Simulation summary

LDA predicts that Ir8Ni (space group I4/mmm, no. 139) (-1% isotropic strain within the (110) plane) has a mean density of states in a window of roughly ±0.2 eV centred on E_F of 1.099 states/eV per atom.
LDA gives Tl2AsBi (space group I-42d) (on the lattice of In2AsBi) a theoretical band gap of 0.0 eV.
PBEsol gives LaMoO4 (space group C2/c) a volume per atom of 13 A^3/atom.
In the lab, CO2 (solid, Pa-3) shows a refractive index of 1.41 (at 589 nm). G0W0+BSE gives CO2 (space group Cc, no. 9) a binding energy of the first direct exciton of 1.442 eV, a spectral position of the lowest-energy bright exciton of 9.012 eV and an index of refraction n at a wavelength of 589 nm accounting for electron-hole attraction of 1.764.
MGGAC predicts that LaAgTiO4 (space group P4/nmm, no. 129) (external pressure of 9 GPa) has a theoretical band gap of 2.3 eV.
Experimentally, unstrained CoFe (Pm-3m) has a saturation moment per atom of 2.42 μB (ordered alloy). r2SCAN gives CsCl-type CoFe (+1.6% strain applied along the [001] axis) a magnetic moment per atom of 2.4 μB/atom.
PET-OMat-S (machine-learned potential) predicts that TaPt2 (space group Immm, no. 71) has a lowest zone-centre optic mode frequency (negative when imaginary) of 99.58 cm⁻¹.
mBEEF gives CsNaBi2Ti4O12 (space group Amm2) (remark: doubtful: it includes the strain energy of another functional's geometry) a formation energy from the elements of -2.6 eV atom⁻¹.
LDA predicts that ReTe2Cl12 (space group P-1, no. 2) has a largest atomic spin magnetic moment of 1.954 μ_B.
PET-OMat-S (machine-learned potential) predicts that AgCd2AlSe4 (space group Cm, no. 8) (+3% strain applied along the [100] axis) has a volume per atom of 28 A^3/atom.
PBEsol predicts that Co4CuRuAl2 (space group Cmmm, no. 65) has a mean density of states in a window of roughly ±0.2 eV centred on E_F of 1.170 states/eV per atom, a spin polarisation in the vicinity of the Fermi level of -49.47 %, a largest atomic spin magnetic moment of 0.571 μ_B, a MAE per atom (> 0 for easy axis) of -0.069 meV per atom, a MAE per unit volume (positive for easy-axis anisotropy) of -0.965 MJ/m³ and an atomic orbital magnetic moment (most magnetic element) of 0.034 μ_B.
WC predicts that Li3N (space group Pm-3m, no. 221) has a median ħω of optical transitions of 3.278 eV.
PET-MAD-S 1.6 (machine-learned potential) predicts that ordered Cs2RbSb0.5P0.5 (space group P-6m2, no. 187) has an incompressibility of 11 GPa.
PBEsol gives AgInSe2 (space group R3m) (Pm order with 50% unlike pairs) a mean density of states in a window of roughly ±0.4 eV centred on E_F of 0.177 states/eV per atom and an E − E(R3m ordering) of -0.003 meV per atom.
MACE-MPA-0 (machine-learned potential) predicts that Fe2PtPdNi4 (space group P4/mmm, no. 123) has a formation energy from the elements of -0.1 eV atom⁻¹.
PET-OMat-S (machine-learned potential) predicts that Co2Pt4AuCu (space group P4mm, no. 99) (+3% isotropic strain within the (110) plane) has a volume per atom of 15 A^3/atom.
WC predicts that TiCo2PtSi4 (space group Pm, no. 6) (remark: doubtful: it includes the strain energy of another functional's geometry) has a formation energy from the elements of -0.5 eV atom⁻¹.
PBEsol gives Fe3Ni2 (space group P-3m1, no. 164) an a of 3.855 Å, a unit cell dimension c of 4.772 Å, a mass per unit volume of 7.705 g/cc and an average nearest-neighbour interatomic distance of 2.332 Å.
SevenNet-l3i5 (machine-learned potential) predicts that IrCo11 (space group P-62m) has a formation energy from the elements of 0.0 eV atom⁻¹.
HSE06 predicts that thortveitite-type Mn2P2O7 has a theoretical band gap of 4.7 eV.
mBJ predicts that Al6As5Sb (space group Pm) has an absorption edge at α = 10 μm⁻¹ of 3.174 eV, an optical reflectance for 589 nm light of 27.41 %, an index of refraction at 589 nm of 3.198, a k (589 nm) of 0.009, an index of refraction at 193 nm of 1.332 and a k (193 nm) of 2.691.
PBEsol gives In8Al (space group I4/mmm, no. 139) an incompressibility of 46 GPa.
PET-OMat-S (machine-learned potential) gives ordered TiMnNiGa0.5Al0.5 (space group P-4m2, no. 115) a G_Hill of 86.68 GPa, a VRH Young's modulus of 224.2 GPa, a C11 of 301.0 GPa, a C12 of 110.8 GPa, a C13 of 131.0 GPa and a C33 of 282.2 GPa.
HSE06 gives MgZr3C2 (space group P63/mmc) a mean density of states in a window of roughly ±0.4 eV centred on E_F of 0.394 states/eV per atom.
PBEsol+SOC gives FeAl5 (space group P-62m, no. 189) a mean density of states in a window of roughly ±0.2 eV centred on E_F of 0.554 states/eV per atom and a largest atomic spin magnetic moment of 0.009 μ_B.
MS-B86bl gives ordered In0.25Al0.75Sb0.25As0.75 (space group P3m1, no. 156) a volume per atom of 26 A^3/atom.
When C18H10Cl2O2S2 (P-1) at ambient pressure is measured, the optical gap is 2.08 eV (295 K, optical spectroscopy). TASK gives C18H10Cl2O2S2 (space group P-1) (at 0.5 GPa) a theoretical band gap of 1.6 eV.
r2SCAN+SOC gives La2Sc2HfZrPt4 (space group C222) a formation energy from the elements of -1.1 eV atom⁻¹.
PBEsol predicts that Y3Ru2Al (space group P4/mmm, no. 123) has a mean density of states in a window of roughly ±0.2 eV centred on E_F of 0.534 states/eV per atom, a G_Hill of 45.50 GPa, a VRH Young's modulus of 118.1 GPa, a C11 of 176.0 GPa, a C12 of 64.29 GPa and a C13 of 69.18 GPa.
SevenNet-l3i5 (machine-learned potential) gives Cs2LiFeCl6 (space group Fm-3m, no. 225) (remark: not the ground state) a lowest zone-centre optic mode frequency (negative when imaginary) of 50.01 cm⁻¹.
SevenNet-l3i5 (machine-learned potential) gives FeCoSe3 (space group Cmc21, no. 36) an incompressibility of 122 GPa.
r2SCAN predicts that TiAgF6 (space group Fm-3m, no. 225) has a theoretical band gap of 0.0 eV.